First-principles data

At the r²SCAN level, the (11-21) surface of Sc2WO6 (space group P321) shows a surface energy γ of 1.07 J/m^2.
According to r²SCAN, Ag$_{2}$As$_{7}$Ga$_{2}$In$_{6}$Te$_{3}$ (space group C2) has a D(E$_{F}$) of 0.163 per eV per atom.
According to r²SCAN, the (001) Cu$_{14}$H$_{16}$Ni$_{15}$Ti surface (space group P4) has a r²SCAN adsorption energy E$_{ads}$ of molecularly adsorbed H$_{2}$ of -0.27 eV.
According to r²SCAN, the (3-1-21) surface of Na2MoO4 (space group R-3) (remark: perhaps lowered by a distortion) has a surface energy γ of 0.33 J/m^2.
At the r2SCANh level, Ag$_{23}$As$_{7}$BInS$_{32}$ (space group P1) shows a formation energy of -0.20 eV/atom.
At the r2SCAN+U level, FeGeK$_{2}$O$_{9}$Si$_{2}$ (space group P$\bar{1}$) shows a formation energy of -2.32 eV/atom.
At the r2SCAN+rVV10 level, a neutral In vacancy in CuAu-ordered AgInSe2 (space group P-4m2) shows a ΔM$_{tot}$ per vacancy of 1.6 μB.
At the r2SCAN+rVV10 level, SbO(AsO4) (space group C2/c) shows a K$_{0}$ of 86 GPa.
At the r2SCAN+D4 level, the (2$\bar{1}$$\bar{1}$2) Al$_{2}$S$_{6}$Ta surface (space group P$\bar{3}$1m) shows an E$_{vac}$ − E$_{F}$ of 6.11 eV.
At the r2SCAN+rVV10 level, Ge$_{2}$HfSbTeZr (space group P4/nmm) shows a formation energy with respect to competing phases of 12 meV/atom and a D(E$_{F}$) of 0.21 per eV per atom.
According to r²SCAN, FNi$_{2}$O$_{11}$Re$_{2}$RuTa (space group Amm2) has a formation energy of -1.85 eV/atom.
According to HSE, GdAg12Cd5InSn5Te12Se12 (space group C2) has a calculated band gap of 0.70 eV.
According to r2SCAN+rVV10, KS$_{16}$Sc$_{12}$ (space group R$\bar{3}$m) has a formation energy of -2.14 eV/atom.
At the revTPSS level, MoP$_{2}$Re (space group Pmc2$_{1}$) shows a magnetization M of 0.00 μ_B/atom.
According to r²SCAN, the (110) As$_{6}$MgRu$_{6}$Sc$_{4}$ surface (space group Im$\bar{3}$m) has a surface energy γ of 1.67 J/m^2.
According to r²SCAN, AlGa$_{3}$O$_{16}$Sm$_{4}$Sr$_{4}$ (space group P1) has an electron DOS mass of 0.44 m₀, a valence-band DOS effective mass of 6.65 m₀, an averaged hole mass from the r2SCAN meta-GGA of 4.64 m₀, a smallest vertical gap to the next band up among states near the conduction band edge of 0.58 eV, an effective electron mass m$_{n}$* in the direction of lowest mass of 0.42 m₀ and a heaviest principal electron mass of 0.49 m₀.
According to r²SCAN, ScAl (space group R-3m) (remark: the magnetic order is undecided) has a magnetization M of 0.14 μ_B/atom.
According to HSE06+D3, BBrS (space group Pca2$_{1}$) has an average volume per atom of 18.9 Å^3/atom. Experimentally, BBrS (P21/c) has a volume of 26.09 Å³/atom (diffraction).
According to GGA-PBEsol, AgPt (space group P$\bar{6}$m2) (face: (0 0 1)) has an area fraction of {001} facets in the Wulff shape of 22 %.
According to r²SCAN, Co$_{3}$RhSn$_{4}$ (space group P$\bar{6}$2m) has an average volume per atom of 17.8 Å^3/atom.
According to HSE, HgCrMo6Si14N28 (space group P-6) has a calculated band gap including spin-orbit coupling of 1.94 eV.
At the r²SCAN level, Na2IrN (space group P3112) shows a D$_{calc}$ of 5.94 g/cm^3, an energy of cohesion of 3.70 eV/atom and a D(E$_{F}$) of 0.155 per eV per atom.
At the r2SCAN+U level, Mg$_{4}$NiO$_{5}$ (space group Fdd2) shows a max. atomic moment of 1.66 μB, a magnetization of 0.00 T and a min(E$_{non}$-FM) − E$_{FM}$ of -23 meV per magnetic atom.
At the HSE level, CmHf$_{6}$TaO$_{16}$ (space group P1) shows a calculated band gap of 4.96 eV.